L12 Ni3Si, +3.6% biaxial strain in the (111) plane, other dimensions held by DFT (PBEsol) => mean carrier speed at the Fermi energy 1.604 10⁵ m/s, total energy per atom referenced to zero strain 42.19 meV per atom, average in-plane stress (tensile positive) 16.63 GPa
pyrochlore Lu2Mn2O7 by r2SCAN meta-GGA => magnetization M 0.55 μB per atom [measured: saturation moment per atom 0.4727 μB (powder, 5 K, magnetization versus field)]
Cs2PbZnBr6 (I4/m) by PBE+D3(BJ) (remark: doubtful: it includes the strain energy of another functional's geometry) => heat of formation -1.47 eV per atom
rhombohedral ordered InGa0.5Al0.5O3 (R3), +1.5% biaxial strain in the (11-20) plane by HSE06@PBE => calculated lowest direct band-gap energy E_dir 3.638 eV
zinc-blende ZnSe (F-43m), +2% uniaxial strain along [111] by RPBE => calculated Eg 1.08 eV [measured: unstrained ZnSe (zincblende, F-43m): band gap 2.67 eV]
monoclinic Co4PdPt2Ru (P2/m) by WC => magnetization M 1.01 μB per atom
rhombohedral EuPbS2 (R-3m) by DFT (PBE) => magnetization M 1.75 μB per atom
LuTlTe2 (I4/mcm) by DFT (PBE) => calculated lowest direct band-gap energy E_dir 1.432 eV
orthorhombic TaW (Cmmm), -3% uniaxial strain along [010] by DFT (PBEsol) => cell volume per atom 16.4 Å^3/atom
orthorhombic ordered In0.75Ga0.25Te0.875S0.125 (Amm2), -2% uniaxial strain along [100] by PET-OMat-S (machine-learned potential) => total energy per atom referenced to zero strain 1.856 meV per atom, axial stress under uniaxial loading (tensile positive) -0.952 GPa
hexagonal InN, +0.75% biaxial strain in the (0001) plane by PBE+D3(BJ) => cell volume per atom 16.3 Å^3/atom [measured: unstrained InN (P63mc): volume 15.39 Å³/atom (diffraction)]
hexagonal BInSi (P6_3/mmc) by r2SCAN meta-GGA => heat of formation 0.34 eV per atom
tetragonal La2O6ScY (P4/mmm) by PET-OMat-S (machine-learned potential) (remark: without LO-TO splitting) => highest-frequency Γ mode without LO–TO splitting 737 cm^-1
B1 GdN, +0.5% biaxial strain in the (110) plane by DFT (PBE) (remark: without LO-TO splitting) => highest-frequency Γ mode without LO–TO splitting 129 cm^-1
orthorhombic BrCl2PbTl (Pmma), at 6 GPa by DFT (PBEsol) => cell volume per atom 25.2 Å^3/atom
orthorhombic ordered Ga0.5Al0.5N (Pmc2_1) by DFT (PBEsol) => calculated Eg 2.98 eV